Computed values

Experiment gives C2H9N4O4P (Cc) a volume of 9.31 Å³/atom (293 K, diffraction). With r²SCAN+D3(BJ), we obtain for C2H9N4O4P in Cc (remark: doubtful: the cell isn't fully relaxed) a volume of 8.8 Å³/atom.